Within hybrid DFT (HSE06), yellow-phase CsPbI3 is found to have an atomic volume of 47 Å3/atom. Measurements on it find a volume of 47.46 Å³/atom (295 K, diffraction).

Within DFT-PBE, α-Zr [P63/mmc] is found to have an atomic volume of 23 Å3/atom. In the lab, it shows a volume of 23.28 Å³/atom (diffraction).

double perovskite Ba2MgWO6 was studied in MS2, where its atomic volume equals 13 Å3/atom. Experiment gives it a volume of 13.32 Å³/atom (diffraction).

La3S4 [I-43d] was studied in r²SCANh, where its atomic volume equals 24 Å3/atom. As measured, it has a volume of 23.52 Å³/atom (diffraction).

Within r²SCAN0, fluorite CdF2 is found to have an atomic volume of 13 Å3/atom. In the lab, CdF2 (Fm-3m) shows a volume of 13.03 Å³/atom (diffraction).

Ru2Si3 [Pbcn] was studied in r²SCAN0, where its atomic volume equals 13 Å3/atom. Experiment gives it a volume of 13.45 Å³/atom (diffraction).

Within r²SCAN0, Ba2ZnSi2O7 [C2/c] is found to have an atomic volume of 15 Å3/atom. In experiments on it, the volume is 14.81 Å³/atom (293 K, diffraction).

Within DFT (r2SCAN), Ba2BiInSe5 [Cmc21] is found to have an atomic volume of 31 Å3/atom. As measured, it has a volume of 30.29 Å³/atom (293 K, diffraction).

Within vdW-DF3-opt2, Li2O [Fm-3m] is found to have an atomic volume of 8 Å3/atom. Experiment gives it a volume of 8.19 Å³/atom (diffraction).

Within SCAN, monazite-type SrSeO4 is found to have an atomic volume of 14 Å3/atom. In experiments on it, the volume is 14.52 Å³/atom (diffraction).

KTP-type TlTiO(PO4) was studied in r²SCAN+rVV10, where its atomic volume equals 14 Å3/atom. Measurements on TlTiO(PO4) (Pna21) find a volume of 13.72 Å³/atom (293 K, diffraction).

Within BEEF-vdW, α-FeP4 [P21/c] is found to have an atomic volume of 15 Å3/atom. In experiments on FeP4 (C2221), the volume is 14.13 Å³/atom (diffraction).

BIBO (BiB3O6) was studied in LAK, where its atomic volume equals 11 Å3/atom. In experiments on it, the volume is 11.13 Å³/atom (diffraction).

Within HSEsol, InSb is found to have an atomic volume of 34 Å3/atom. When InSb (F-43m) is measured, the volume is 33.85 Å³/atom (diffraction).

Within HSE06+D3, cubic Laves phase LaPt2 is found to have an atomic volume of 19 Å3/atom. Experiment gives it a volume of 19.43 Å³/atom (diffraction).

rhombohedral Sb [R-3m] was studied in BLYP (remark: it relaxed far from the starting structure), where its atomic volume equals 83 Å3/atom. Experiment gives it a volume of 30.21 Å³/atom (299 K, diffraction).

Within rVV10, Ta2AlC MAX phase is found to have an atomic volume of 15 Å3/atom.

Within optB88-vdW, Tl3TaS4 [I-43m] is found to have an atomic volume of 29 Å3/atom. Measurements on it find a volume of 28.20 Å³/atom (diffraction).

Within r²SCAN+U, rutile NiF2 [P42/mnm] is found to have an atomic volume of 11 Å3/atom. Experiment gives NiF2 (P42/mnm) a volume of 11.11 Å³/atom (diffraction).

δ-AuSn [P63/mmc] was studied in PBE+D3, where its atomic volume equals 23 Å3/atom. As measured, it has a volume of 22.35 Å³/atom (diffraction).

Within rev-vdW-DF2, Na5Al3F14 [P4/mnc] is found to have an atomic volume of 12 Å3/atom. When it is measured, the volume is 11.63 Å³/atom (diffraction).

monoclinic LiBO2 was studied in BLYP, where its atomic volume equals 10 Å3/atom. As measured, it has a volume of 9.26 Å³/atom (diffraction).

hcp Ho was studied in RPBE, where its atomic volume equals 33 Å3/atom. When it is measured, the volume is 31.12 Å³/atom (diffraction).

Within SCAN, rock-salt VN [Fm-3m] is found to have an atomic volume of 9 Å3/atom. Measurements on VN (Fm-3m) find a volume of 8.79 Å³/atom (diffraction).

Within PBE+D3, Mn3Al2Si3O12 [Ia-3d] (remark: D3 may have made this false) is found to have an atomic volume of 10 Å3/atom. As measured, Mn3Al2Si3O12 (Ia-3d) has a volume of 9.81 Å³/atom (348 K, diffraction).

Nb2AlC MAX phase was studied in HSE06+D3, where its atomic volume equals 14 Å3/atom.

L12 ScAl3 was studied in DFT-PBEsol, where its atomic volume equals 17 Å3/atom.

Gd2CuO4 [I4/mmm] was studied in r²SCAN+U, where its atomic volume equals 13 Å3/atom. In the lab, it shows a volume of 12.75 Å³/atom (diffraction).

spinel Ge3N4 was studied in MS2, where its atomic volume equals 10 Å3/atom.

antifluorite K2S was studied in vdW-DF-cx, where its atomic volume equals 33 Å3/atom. Experimentally, K2S (Fm-3m) has a volume of 33.65 Å³/atom (diffraction).

Na2Ti2Sb2O [I4/mmm] was studied in vdW-DF2, where its atomic volume equals 22 Å3/atom. When Na2Ti2Sb2O (I4/mmm) is measured, the volume is 20.40 Å³/atom (diffraction).

cubic BaZrO3 [Pm-3m] was studied in r²SCAN0, where its atomic volume equals 15 Å3/atom. Measurements on it find a volume of 14.73 Å³/atom (diffraction).